First-principles data

When Mn4 O9 Ta2 (10-12) [P-3c1] is calculated with r²SCAN+U, the surface energy σ is 0.94 J m⁻².

We ran HSE06 on MnNH·NH3 [P21/c] and found that its theoretical direct gap Eg^dir is 2.75 eV.

When C1 Sr6 [P-1] is calculated with r2SCAN (remark: the magnetic order is undecided), the largest local moment is 0.07 Bohr magnetons, the Js is 0.01 T and the magnitude of the spin polarisation P at the Fermi energy is 37 %.

When Ca1 Fe1 Nb1 O6 Sr1 [C2/c] is calculated with r2SCAN, the volume per atom is 12.1 Å3/atom.

When Cu1 N3 Zr2 [Immm] is calculated with r2SCAN, the elastic shear modulus is 87 GPa and the Young's modulus (Y) is 225 GPa.

When B7 Co3 I1 O13 [R3c] is calculated with r²SCAN+U, the K0 is 155 GPa.

We ran r²SCAN+rVV10 on Mg1 Rb1 S3 Sc1 [Cmcm] and found that its net magnetic moment μ is 0.00 μB per atom.

When Te2Se [P63mc] is calculated with HSE06, the theoretical VBM–CBM gap is 0.80 eV.

When SnAs2Te4 [R-3m] is calculated with r²SCAN+rVV10, the net magnetic moment μ is 0.00 μB per atom.

When Cu5 S1 Si2 [P42/m] is calculated with r2SCAN, the net magnetic moment μ is 0.00 μB per atom.

We ran r²SCAN+rVV10 on O4 Pb1 Ti1 [P21/c] and found that its formation energy is -2.14 eV/atom.

When BiSb [Pnma] is calculated with r²SCAN+D4, the formation energy is 0.03 eV/atom.

We ran r²SCAN+U on fresnoite-type K2V3O8 (remark: the magnetic order is undecided) and found that its largest local moment is 0.66 Bohr magnetons, its Js is 0.06 T and its FM stabilisation energy against the most favourable competing order is 0.0 meV per magnetic atom. As measured, it has an ordered moment of 0.72 μB (single crystal, for V, 1.6 K, single-crystal neutron diffraction).

When the (100) facet of metaboric acid (HBO2) [Pca21] is calculated with r²SCAN+rVV10, the surface energy σ is 0.46 J m⁻².

We ran r2SCAN on Na1 O4 Pb1 Sm1 (110) [P4122] and found that its surface energy σ is 0.82 J m⁻².

We ran HSE06 on Al1 As1 F8 [P-1] and found that its theoretical VBM–CBM gap is 7.87 eV.